Calculated properties

According to SevenNet-l3i5 (machine-learned potential), tetragonal K2OsF5Br (space group I4mm) (remark: without LO-TO splitting) has a highest Γ-point phonon frequency of 580 cm⁻¹. According to optB88-vdW, hexagonal lead zinc telluride (PbZnTe2) (space group P-6m2) has a computed direct gap E_g,dir of 0.699 eV. According to PBEsol, rhombohedral ordered AlAs0.5Sb0.5 (space group R3m) (-0.5% biaxial strain parallel to (0001)) has a unit-cell parameter a of 4.168 Å, a lattice parameter c of 20.63 Å, a mass per unit volume of 4.024 g/cm^3, an avg. NN distance r_NN of 2.514 Å, a min. Al–1NN distance of 2.465 Å and a longest Al bond length in the first coordination shell of 2.661 Å. As measured, Cs2LiInCl6 (R-3m) at ambient pressure has a volume of 28.02 Å³/atom (diffraction). At the PBE level, Cs2LiInCl6 (space group Fm-3m) (at 1.5 GPa) shows a V/N of 27 Å3/atom. At the PBEsol level, orthorhombic ordered Ga0.5Al0.5N (space group Pmc21) shows a total (electronic + ionic) dielectric constant of 9. At the PBE0@PBE level, an ultrathin sheet of AgBP2S6 (-0.75% equibiaxial in-plane strain) shows a computed band-gap energy of 3.0 eV. According to BLYP, orthorhombic hafnium vanadium oxide (HfVO4) (space group Pmmn) (external pressure of 8 GPa) has a maximum local spin moment of 1.103 μB. According to MACE-MPA-0 (machine-learned potential), tetragonal barium cerium zirconium oxide (Ba2CeZrO6) (space group P4/mmm) has a ΔE_f of -3.3 eV atom⁻¹. At the PBEsol level, cubic triiron aluminide (space group Fm-3m) (external pressure of 10 GPa) (remark: without LO-TO splitting) shows a highest Γ-point phonon frequency of 397 cm⁻¹. According to PBEsol, monoclinic ordered Cd0.75Zn0.25Te (space group Pm) has an effective mass of electrons of 0.06 m0. According to PBE+D3(BJ), rhombohedral magnesium bromide (space group R-3m) has an elastic stiffness constant C33 of 23.86 GPa, an elastic stiffness constant C44 of 4.87 GPa and a ν_H of 0.268. According to PBEsol, rhombohedral ordered Ge0.2Si0.8C (space group R3m) (remark: doubtful: it includes the strain energy of another functional's geometry) has a ΔE_f of -0.1 eV atom⁻¹. According to rev-vdW-DF2, Mo2S3Se (space group Pmm2) has a ΔE_f of -0.9 eV atom⁻¹. At the PBEsol level, tetragonal ordered Hf0.5Ti0.5O2 (space group I-4m2) (remark: without LO-TO splitting) shows a highest Γ-point phonon frequency of 681 cm⁻¹. At the PET-OMat-S (machine-learned potential) level, tetragonal calcium iron oxide (Ca3Fe2O6) (space group I4/mmm) shows an elastic stiffness constant C44 of 47.49 GPa, a ν_H of 0.306, a longitudinal sound speed in the polycrystalline material of 7.023 km/s, a polycrystalline transverse sound velocity of 3.710 km/s and a Debye temperature (elastic) of 525.1 K. At the PBEsol level, monoclinic ordered Ta1.6Nb0.4C (space group C2/m) (uniaxial strain ε = +3% along [100]) shows a density of states within about 0.4 eV of the Fermi energy of 0.343 states/eV per atom, an E(ε) − E(0) of 15.08 meV/atom and a uniaxial stress σ (positive in tension) of 10.87 GPa. At the PBEsol level, hexagonal tantalum tungsten carbide (TaW3C2) (space group P63/mmc) (external pressure of 12 GPa) shows a volume change of -3.592 %. Experiment gives BaO (Fm-3m) a highest zone-centre phonon of 146 cm⁻¹ (infrared TO mode). According to PBE, rock-salt barium oxide (space group Fm-3m) (remark: without LO-TO splitting) has a highest Γ-point phonon frequency of 73 cm⁻¹. In the lab, unstrained GeO2 (P3121) shows a volume of 13.54 Å³/atom (298 K, diffraction). According to WC, hexagonal germanium dioxide (uniaxial strain ε = -1.5% along [1-100]) has a V/N of 13 Å3/atom. At the r2SCAN level, trigonal WSi3C4 (space group P3m1) (+0.75% biaxial strain parallel to (0001)) shows a density of states within about 0.4 eV of the Fermi energy of 0.177 states/eV per atom, an E(ε) − E(0) of 2.002 meV/atom and an avg. in-plane stress (+ = tension) of 3.934 GPa. At the PBEsol level, orthorhombic hafnium tin oxide (HfSnO4) (space group Cmmm) (uniaxial strain ε = +1% along [010]) shows an effective mass of electrons of 0.33 m0. At the PBEsol level, an ultrathin sheet of vanadium(III) chloride (+1.5% equibiaxial in-plane strain) shows a density of states within about 0.2 eV of the Fermi energy of 1.024 states/eV per atom, a spin polarization around the Fermi energy of 100 %, a maximum local spin moment of 1.791 μB, an E(ε) − E(0) of 1.034 meV/atom and a mean normal membrane stress (tension positive) of 0.390 N/m. At the HSE03 level, a sheet of SnSe2 (on the lattice of SnS2) shows a computed band-gap energy of 1.0 eV. At the PBEsol level, RuCoAl2 (space group I41/amd) shows a mass per unit volume of 7.220 g/cm^3, an avg. NN distance r_NN of 2.486 Å, a unit-cell parameter a of 5.825 Å and a lattice parameter c of 11.60 Å. At the vdW-DF-C09 level, trigonal Ti3Mo3C2N4 (space group P-3m1) shows a density of states within about 0.4 eV of the Fermi energy of 0.457 states/eV per atom. According to PBE, WNbO4 (space group Cmmm) (on the lattice of WTiO4) has a density of states within about 0.2 eV of the Fermi energy of 0.512 states/eV per atom. According to HSE06, HfZr2WF12 (space group R-3m) has a computed band-gap energy of 0.0 eV. According to PBE, cubic Ca3GeP (space group Pm-3m) has a V/N of 31 Å3/atom. According to PET-MAD-S 1.6 (machine-learned potential), rhombohedral ordered Ba0.5Ca0.5F2 (space group R-3m) (+2% biaxial strain parallel to (0001)) has an E(ε) − E(0) of 4.534 meV/atom and an avg. in-plane stress (+ = tension) of 2.137 GPa. At the PBEsol level, tetragonal NaSr2SiI (space group P4mm) (uniaxial strain ε = +2% along [001]) (remark: without LO-TO splitting) shows a highest Γ-point phonon frequency of 251 cm⁻¹. At the PBE0@PBE level, AuLi7O4 (space group R-3m) shows a computed band-gap energy of 4.6 eV. At the LDA level, monoclinic copper indium aluminum oxide (Cu3In2AlO6) (space group C2/m) shows a ΔE_f of -1.7 eV atom⁻¹.